Calculated properties

When FeGe (P6/mmm) is measured, the ordered moment is 1.6 μB (single crystal, for Fe, 4.2 K, single-crystal neutron diffraction). Within PBEsol, kagome iron germanide is found to have a local spin moment on Fe of 1.40 μB.
When FeSO4 (orthorhombic, Cmcm) is measured, the ordered moment is 4.1 μB (for Fe, 4.2 K). beta-iron(II) sulfate was studied in BLYP, where its local spin moment on Fe equals 3.30 μB.